Calculated properties

magnesite (magnesium carbonate) (space group R3̄c) by r2SCAN+U -> modulus of rigidity (G) 72 GPa, Young's modulus 179 GPa [expt.: shear modulus 68 GPa (Voigt-Reuss-Hill average of ultrasonic constants), Young's modulus 169.7 GPa (magnesite)]